Compound  Space group  Case  Method  Remark  Result  measured
In2Sb2Se3Te3  Imm2  under uniaxial strain of -2% in the [001] direction  DFT (r2SCAN)  -  strain energy 1.349 meV atom⁻¹; axial stress under uniaxial loading (tensile positive) -0.736 GPa  -
Ta2Ru2PtCo3  C2/m  -  DFT (PBEsol)  -  ⟨dNN⟩ (Pt site, 12-fold coordination) 2.656 Å  -
Ta2NbC3  Immm  -  DFT (PBE)  -  electronic DOS in a window of about ±0.2 eV centered on the Fermi energy 0.322 states/eV per atom  -
cubic SrTiO3  Pm-3m  -  vdW-DF  -  lowest zone-center optical phonon frequency (negative if imaginary) -162.5 cm-1  -
Ba4GaTaO8  C2/m  under uniaxial strain of +3.6% in the [100] direction  RPBE  -  theoretical electronic band gap 3.27 eV  -
Na2CaNI  P4/mmm  -  PET-OMat-S (machine-learned potential)  -  Voigt–Reuss–Hill shear modulus 24.93 GPa; Young's modulus E in the Hill approximation 59.42 GPa; elastic stiffness c11 50.66 GPa; elastic stiffness c12 15.37 GPa; elastic stiffness c13 14.94 GPa; elastic stiffness c33 114.3 GPa  -
Ti2W2Cu  Cm  under uniaxial strain of +2% in the [010] direction  MACE-MPA-0 (machine-learned potential)  -  strain energy 2.309 meV atom⁻¹; axial stress under uniaxial loading (tensile positive) 2.396 GPa  -
Sc2InAl2N5  R-3m  (0001) biaxial strain, ε∥ = +4.5%, ε⊥ = 0  DFT (PBEsol)  -  directionally averaged hole effective mass (harmonic mean) 0.599 m_0; strain energy 65.03 meV atom⁻¹; mean in-plane normal stress in the tension-positive convention 20.60 GPa  -
CuAu-ordered Ga2AsSb  P-4m2  with the lattice vectors of Al2AsSb  PET-OMAD-S+D3(BJ) (machine-learned potential)  -  elastic stiffness c44 44.82 GPa; polycrystalline Poisson's ratio ν (Hill average) 0.245; longitudinal sound velocity vl (polycrystalline) 4.229 km/s; transverse sound velocity vt of the polycrystalline aggregate 2.459 km/s; elastic-constant Debye temperature TD 277.4 K  -
NaSb3O9  P6/mmm  +1% biaxial strain in the (0001) plane  PET-OMat-S (machine-learned potential)  -  strain energy 3.073 meV atom⁻¹; mean in-plane normal stress in the tension-positive convention 3.273 GPa  -
ZrWTi2C4  R-3m  ε_biax = -3% in the (0001) plane  DFT (r2SCAN)  -  atomic volume 10.4 Å3/atom  -
MnCoAs4  P2/m  ε_biax = +1% in the (001) plane  DFT (PBEsol)  -  unit cell dimension a 5.322 Å; cell length b 2.896 Å; c-axis lattice parameter 5.934 Å; ρ 7.510 g/cm^3; mean distance to the closest neighbouring atom 2.360 Å; distance from arsenic to the closest atom in its first coordination shell 2.359 Å  -
GaBP2  P-4m2  -  DFT (r2SCAN)  without LO-TO splitting  highest optical phonon frequency at Γ 682 cm-1  -
Mg2SiO4  Fd-3m  -2% biaxial strain in the (001) plane  DFT (PBEsol)  -  atomic volume 9.2 Å3/atom  unstrained Mg2SiO4 (Fd-3m): volume 9.36 Å³/atom (diffraction)
Hf2ZrTiO8  P1  -  DFT (PBEsol)  -  atomic volume 11.0 Å3/atom  -
GaBAsSb  Immm  -  PET-OMAD-S (machine-learned potential)  -  atomic volume 18.1 Å3/atom  -